formula  space group  system  functional  result  measured
BaN2  I4/mmm, No. 139  -  r²SCAN+rVV10  density 5.05 g/cm³; cohesive energy 4.66 eV/atom; states at Fermi level 0.559 per eV per atom  -
Na3GdI6  C2/m, No. 12  -  DFT (PBE)  volume 41.4 Å³ per atom  -
AgHgF8  P-1  -  DFT (PBE)  formation energy -0.84 eV per atom  -
TaNiAl  F-43m, No. 216  -  DFT (PBE)  calculated least direct gap 0.07 eV  -
YZr2H7  I4_1md, No. 109  -  r2SCAN meta-GGA  volume 9.3 Å³ per atom  -
Li2TcI6  C2/m, No. 12  transition: Néel  PBE force theorem, Monte Carlo  Néel temperature by the force theorem 51 K  -
BiCdO2Cl  P2_1/m, No. 11  -  r²SCAN+D4  volume 18.7 Å³ per atom  volume = 18.65 Å³/atom (293 K, diffraction)
CuMnO3  R3c  -  r2SCAN meta-GGA  density 5.85 g/cm³; energy above competing phases 93 meV/atom; cohesive energy 4.55 eV/atom; states at Fermi level 0.36 per eV per atom  -